CHGNet 0.3.0 (machine-learned potential) run on ZrSe2, two-dimensional structure (remark: without LO-TO splitting) finished: highest optical phonon frequency at Γ = 180 cm^-1
AM05 run on CoAl3 (space group No. 221) finished: average volume per atom = 13.3 Å³/atom
revPBE+D3(BJ) run on SiO2 (space group No. 46), -3.6% biaxial strain parallel to (001), zero out-of-plane strain finished: theoretical E_g (direct) = 6.053 eV [measured: unstrained SiO2 (P42/mnm): optical gap 8.75 eV (single crystal, 290 K, optical absorption threshold)]
DFT-PBE run on aluminate sodalite Cd4Al6O12S (remark: doubtful) finished: harmonic average of the effective mass of holes over crystal directions = 5.284 m₀
PET-OMAD-S (machine-learned potential) run on CdZnSi2O6 (space group No. 146), -1.5% strain applied along the [1-100] axis finished: E(ε) − E(0) = 1.936 meV/atom, uniaxial stress (tension positive) = -4.167 GPa
DFT-r2SCAN run on Pd6GeSi2 (space group No. 189) finished: unit-cell parameter a = 6.533 Å, length of lattice vector c = 3.534 Å, density ρ = 9.754 g cm⁻³, average nearest-neighbor distance = 2.474 Å, shortest Si nearest-neighbour distance = 2.399 Å, largest Si–ligand distance in the first coordination shell = 2.673 Å
DFT-r2SCAN run on Pb2ZrSnO6 (space group No. 38), biaxially strained by -2% in the (100) plane finished: largest O–ligand distance in the first coordination shell = 2.120 Å, perpendicular strain ε_⊥ along the (100) normal = 1.290 %
SevenNet-l3i5 (machine-learned potential) run on CuZnAs (space group No. 216) finished: lowest zone-center optical phonon frequency (negative if imaginary) = 76.30 cm^-1
DFT-PBE run on In2AlP2As (space group No. 156) finished: conduction-band effective mass = 0.06 m₀
DFT-PBE run on LaTiAl2O6 (space group No. 155) finished: formation energy from the elements = -2.90 eV per atom
TPSS run on Cs2TiCl6 (space group Fm-3m), at 4 GPa finished: conduction-band effective mass = 2.16 m₀
optB88-vdW run on Mn3Pd3AsP2 (space group P-62m) finished: Fermi-level density of states = 0.632 states/eV per atom, spin polarization P close to the Fermi level = -11.85 %, highest spin magnetic moment among all atomic sites = 3.564 μB